First-principles data

Formula	Symmetry	Method	Cell volume per atom [Å^3/atom]	expt.
CaCoO	P4$_2$/mmc, tetragonal	GGA-PBEsol	14.0	-
Tl$_2$HgGeTe$_4$	I-42m, tetragonal	PET-OMAD-S (machine-learned potential)	30.2	volume = 30.85 Å³/atom (175 K, diffraction)
FeCo$_2$Ni$_2$	Cm, monoclinic	MACE-MPA-0 (machine-learned potential)	11.2	-
PbSn$_4$S$_5$	I4, tetragonal	r²SCAN	25.4	-
MgCu$_6$Al	Amm2, orthorhombic	GGA-PBEsol	12.4	-
Mg$_7$ZnSeTe$_7$	Pmm2, orthorhombic	GGA-PBEsol	31.7	-
Cs$_4$Co$_2$Se$_3$SF$_2$	Cm, monoclinic	GGA-PBEsol	22.8	-
Ga$_8$As$_5$N$_3$	I4/mmm, tetragonal	PET-OMat-S (machine-learned potential)	16.3	-
Bi$_2$MoO$_6$	C2/m, monoclinic	r²SCAN	13.8	Bi2MoO6 (Pca21): volume = 13.62 Å³/atom (diffraction)
FeRhSe$_2$	P-4m2, tetragonal	rVV10	20.0	-
CaIr$_2$Sn$_2$	P4/nmm, tetragonal	r²SCAN	21.4	-
HfSc2PdCu2Zn3	Amm2	SevenNet-0 (machine-learned potential)	16.7	-
HfSeTe	Cm	r2SCAN+D3(BJ)	28.3	-
MgNiSi	Pnma, orthorhombic	GGA-PBEsol	14.0	-
Mn9Si2Ge	P-3m1	PET-OMat-S (machine-learned potential)	11.9	-
TiNb$_2$Ni$_3$Cu$_3$Al$_3$	Imm2, orthorhombic	r2SCAN+rVV10	13.2	-